Nb3Sb in Pm-3n; r2SCAN (remark: doubtful); density of states N(E) averaged over approximately E_F ± 0.2 eV: 0.429 states/eV per atom
fcc Ir, +3% (001) biaxial strain, out-of-plane dimension fixed; WC; calculated band gap: 0.00 eV; vs experiment: unstrained Ir (fcc, Fm-3m): band gap 0 eV (a metal, no gap)
antiperovskite Na₃OCl, +1.5% biaxial strain parallel to (001); PBEsol; E(ε) − E(0): 1.952 meV/atom; half-trace of the in-plane stress tensor (compression negative): 1.188 GPa
zinc-blende AlAs, +1.6% biaxial strain parallel to (111); PBEsol; calculated lowest direct bandgap: 1.559 eV; vs experiment: unstrained AlAs (F-43m): smallest direct gap 3.1 eV
hcp Zn in P63/mmc; PBEsol; intrinsic resistivity at 300 K: 6.3 micro-ohm cm; vs experiment: resistivity 5.9 μΩ cm (hcp, 293 K)
cubic perovskite CsCdF₃; PBEsol; mean atomic volume: 17.8 Å³ per atom
rock-salt CaSe in Fm3̄m, 3 GPa; PBEsol on HSE06 bands with spin–orbit coupling; one-third of the trace of the electron mobility tensor at 300 K: 95.36 cm²/(V s); isotropically averaged hole mobility (T = 300 K): 59.55 cm²/(V s)
WC-type NbN in P6̄m2; PBE+rVV10L; mean atomic volume: 10.9 Å³ per atom; vs experiment: volume 10.44 Å³/atom (diffraction)
MgZnO2 in R-3m, -1.5% biaxial strain in the (11-20) plane; PET-OMAD-S (machine-learned potential); mean atomic volume: 9.4 Å³ per atom
β-cristobalite SiO₂ in I4̄2d; GW (G₀W₀@PBE); calculated lowest direct bandgap: 8.938 eV; vs experiment: SiO2 (P42/mnm): optical gap 8.75 eV (single crystal, 290 K, optical absorption threshold)
GaAl₂P₃ in P3m1; HSE06@PBE; calculated lowest direct bandgap: 2.979 eV
K2PtBr4 in P4/mmm, +2% biaxial strain in the (001) plane; PBEsol; E(ε) − E(0): 2.058 meV/atom; half-trace of the in-plane stress tensor (compression negative): 0.506 GPa
RuWMo₂ in Fm3̄m; r2SCAN; K_0: 290 GPa
Zn2STe in R3m; PBE; mean atomic volume: 24.8 Å³ per atom
zinc-blende CuI; PBE; hole effective mass (harmonic mean over directions): 0.427 m_0; vs experiment: hole mass 1.4 m_e (γ)
w-BN in P63mc; revPBE+D3(BJ); mean atomic volume: 5.8 Å³ per atom; vs experiment: BN (F-43m): volume 5.91 Å³/atom (diffraction)
rock-salt ScS; AM05; K_0: 109 GPa
Al2ScInN4 in P4mm; PBEsol (remark: doubtful); CBM effective mass: 0.26 m_0
TaCoNiAl in P4mm; r2SCAN; enthalpy of formation: -0.37 eV/atom
chalcopyrite LiGaSe₂; PBEsol (remark: without LO-TO splitting); highest-frequency Γ mode without LO–TO splitting: 343 cm-1
K₄H₃I in Pm3̄m; LDA; enthalpy of formation: -0.53 eV/atom
B1 LiCl, +2.4% biaxial strain parallel to (001); PBE (remark: doubtful); hole effective mass (harmonic mean over directions): 1.194 m_0
Zr2Ni in I4/mcm; PBEsol; enthalpy of formation: -0.35 eV/atom; vs experiment: formation enthalpy -93.61 kJ/mol (298 K, direct synthesis calorimetry)
LaRh₂B₂C in I4/mmm; TPSS (remark: doubtful: it includes the strain energy of another functional's geometry); enthalpy of formation: -0.61 eV/atom
2H-CuScO₂ in P6₃/mmc; LDA; mean atomic volume: 12.1 Å³ per atom; vs experiment: volume 12.79 Å³/atom (300 K, diffraction)
WGeC₂ in P4̄m2; MACE-MPA-0 (machine-learned potential); elastic constant C44: 77.74 GPa; ν (Hill average): 0.357; polycrystalline longitudinal elastic wave velocity v_l: 5.585 km/s; shear sound speed (polycrystalline): 2.636 km/s; θ_D from the mean sound velocity: 381.3 K
B1 NbC; PBEsol; density of states N(E) averaged over approximately E_F ± 0.2 eV: 0.361 states/eV per atom; average Fermi velocity: 8.205 10⁵ m/s; Hill shear modulus: 213.7 GPa; aggregate Young's modulus Y (VRH): 524.9 GPa; elastic constant C11: 718.8 GPa; elastic constant C12: 123.3 GPa; vs experiment: shear modulus 198 GPa (room-temperature experiment of Brown et al. 1966), Young's modulus 580 GPa, C11 620 GPa (rock salt, single crystal), C12 200 GPa (rock salt, single crystal)
dolomite-type SrB₂SnO₆ in R3̄; PBEsol; Hill shear modulus: 49.98 GPa; aggregate Young's modulus Y (VRH): 130.8 GPa; elastic constant C11: 243.1 GPa; elastic constant C12: 85.89 GPa; elastic constant C13: 78.69 GPa
fluorite CaF₂, -3% (001) biaxial strain, out-of-plane dimension fixed; LDA; CBM effective mass: 0.55 m_0
tetragonal PtS, 7.5 GPa; PET-OMAD-S (machine-learned potential); mean atomic volume: 17.3 Å³ per atom; vs experiment: PtS (P42/mmc) at ambient pressure: volume 18.36 Å³/atom (diffraction)
La₂Bi in I4/mmm; PET-OMAD-S (machine-learned potential); enthalpy of formation: -0.72 eV/atom
Pd in Fm3̄m, +2.25% biaxial strain parallel to (001); r2SCAN; basal-plane resistivity scaling figure of merit (ρ_0λ): 4.399 10⁻¹⁶ Ω m²; ρ_0 × λ (∥ c): 4.455 10⁻¹⁶ Ω m²; E(ε) − E(0): 4.343 meV/atom; half-trace of the in-plane stress tensor (compression negative): 1.743 GPa